Simulation summary

According to SevenNet-l3i5+D3(BJ) (machine-learned potential), Pb2HfZrO6 (R3m, #160) has a softest optical mode frequency at q = 0 (negative if unstable) of -94.34 cm-1. At the r²SCAN level, Ba2SrTi3O9 (Cmmm, #65) (ε_[100] = -0.8%, uniaxial) shows a longest O–neighbour distance in the first coordination sphere of 1.999 Å and a mean ε_trans of 0.184 %. According to EAM (force field), Fe5Co3Ni2 (Cmmm, #65) (remark: doubtful: it relaxed to a cell whose proportions differ from the given one's by over 8%) has a mean atomic volume of 11.4 Å³ per atom. At the rVV10 level, MoSTe (P3m1) (+2% biaxial strain in the (0001) plane) shows a mean atomic volume of 22.9 Å³ per atom. At the PBEsol level, WMo (Cmmm) shows a mean atomic volume of 15.4 Å³ per atom. According to PET-OMat-S (machine-learned potential), NiSi (Pmmn) (+0.5% uniaxial strain along [010]) has a mean atomic volume of 11.6 Å³ per atom. When unstrained NiSi (Pnma) is measured, the volume is 12.10 Å³/atom (diffraction). According to rev-vdW-DF2, Sn2Si3C4Ge (P3m1, #156) (biaxially strained by -0.75% in the (0001) plane) has a mean atomic volume of 14.4 Å³ per atom. At the PBE+D3(BJ) level, bismuth telluride (R-3m, #166) (biaxially strained by -0.75% in the (0001) plane) shows an energy difference ΔE with respect to the unstrained lattice of 0.891 meV atom⁻¹ and a mean in-plane stress σ∥ (positive = tensile) of -0.504 GPa. At the r²SCAN level, Pd4Au3Ag2In3 (P-3m1, #164) (pressure: 9 GPa) shows a length of lattice vector a of 4.514 Å, a cell parameter along the c axis of 11.11 Å, a mass density of 13.36 g/cc, a mean nearest-neighbour distance of 2.728 Å, a shortest Au nearest-neighbour distance of 2.730 Å and a longest Au–neighbour distance in the first coordination sphere of 3.205 Å. At the PBE level, Ta2NbC3 (Amm2, #38) (in the unit cell of Ta2NbN3) shows a D(E) averaged from about 0.2 eV below to about 0.2 eV above EF of 0.710 states/eV per atom. At the PW91 level, InGa2ScN4 (P3m1, #156) (remark: doubtful: it includes the strain energy of another functional's geometry) shows an enthalpy of formation of -0.55 eV atom⁻¹. According to PBEsol, indium phosphate (I41/amd, #141) has an enthalpy of formation of -2.08 eV atom⁻¹. At the MS2 level, CrFeHgZn (P4mm, #99) (pressure: 8 GPa) (remark: not the ground state) shows a D(E) averaged from about 0.2 eV below to about 0.2 eV above EF of 0.508 states/eV per atom, a Fermi-surface average of vF of 4.035 10⁵ m/s, a spin polarization near EF of -18.04 % and a maximum local spin moment of 3.138 μB. According to r²SCAN, ThAl2 (P6/mmm) (remark: without LO-TO splitting) has a highest-frequency Γ mode without LO–TO splitting of 397 cm-1. According to PBE, an isolated sheet of NbTiS4 has a D(E) averaged from about 0.2 eV below to about 0.2 eV above EF of 0.466 states/eV per atom, a spin polarization near EF of 57.10 % and a maximum local spin moment of 0.320 μB. At the HSE06 level, ScLuO3 (P3m1) (-3% uniaxial strain along [1-100]) shows a calculated E_gap of 5.47 eV.